Computed values

Calculations on SnCs<sub>2</sub>BrCl<sub>3</sub>I<sub>2</sub> [Amm2, #38] with DFT-HSE06 yield a volume per atom of 40 Å^3/atom.
Calculations on BiSnAu<sub>2</sub> [P3m1, #156] with DFT-HSE06 (remark: doubtful: it includes the strain energy of another functional's geometry) yield a ΔE<sub>f</sub> of -0.1 eV atom⁻¹.
Calculations on ordered Ba<sub>0.5</sub>Sr<sub>0.5</sub>HfO<sub>3</sub> [P4/mmm, #123] with DFT-r2SCAN yield a m<sub>e</sub>* of 0.48 m_0.
Calculations on InCd<sub>2</sub>Sc<sub>3</sub> [P4/mmm, #123] with DFT-r2SCAN yield a density of states within about 0.2 eV of the Fermi energy of 0.845 states/eV per atom.
Calculations on Fe<sub>3</sub>Mn [R-3m, #166] (+1.2% uniaxial strain along [0001]) with DFT-PBEsol yield a volume per atom of 11 Å^3/atom.
Calculations on C<sub>4</sub>H<sub>12</sub>F<sub>4</sub>O<sub>2</sub>Se<sub>2</sub>Sn<sub>2</sub> [P-1, #2] (+2.4% uniaxial strain along [100], other dimensions held) with r²SCAN+D3(BJ) (remark: doubtful) yield a m<sub>e</sub>* of 1.86 m_0.
With mBJ, we obtain for Li2HgSiS3Se [Cc] a m<sub>e</sub>* of 0.26 m_0.
Calculations on SnSrBaS<sub>4</sub> [I4mm, #107] with DFT-HSE06 yield a computed E<sub>g</sub> of 1.2 eV.
Calculations on Zn<sub>2</sub>LuSbO<sub>6</sub> [R3, #146] with DFT-r2SCAN yield a m<sub>e</sub>* of 0.29 m_0.
Calculations on wolframite TaInO<sub>4</sub> [P2/c, #13] (-1% biaxial strain in the (010) plane) with DFT-HSE06 yield a strong-absorption onset (α = 10 μm⁻¹) of 5.774 eV, a power reflection coefficient at 589 nm of 12.13 %, a n at 589 nm of 2.069, an extinction coefficient κ (λ = 589 nm) of 0.000, a n at 193 nm of 3.104 and an extinction coefficient κ (λ = 193 nm) of 0.638.
Calculations on ilmenite TiNiO<sub>3</sub> with vdW-DF-cx yield a magnetization M of 0.0 μB per atom. When TiNiO3 (R-3) is measured, the saturation moment per atom is 0.446 μB (in a saturating field, 1.5 K, pulsed-field magnetisation).
With PBEsol+D3(BJ), we obtain for PICl<sub>6</sub> [P-42<sub>1</sub>m, #113] a computed E<sub>g</sub> of 2.0 eV.
Calculations on Sn<sub>2</sub>LaKO<sub>6</sub> [I-42m, #121] (+1% biaxial strain in the (001) plane) with DFT-PBEsol (remark: doubtful) yield a hole eff. mass (directional harmonic avg.) of 1.367 m_0.
Calculations on SmAgO2 [R-3m] with DFT-PBEsol yield a density of states within about 0.2 eV of the Fermi energy of 1.355 states/eV per atom, an average band velocity magnitude at E<sub>F</sub> of 0.638 10⁵ m/s, a spin polarisation in the vicinity of the Fermi level of 100 % and a highest spin magnetic moment among all atomic sites of 5.021 μ_B.
Calculations on Hf5Ga2C3 [R-3m] with MACE-MPA-0 (machine-learned potential) yield a volume per atom of 16 Å^3/atom.
Calculations on PtNiO<sub>4</sub> [P-3m1, #164] (-1% uniaxial strain along [0001]) with rVV10 yield a strain energy per atom of 0.173 meV per atom and a σ (uniaxial, tension positive) of -0.493 GPa.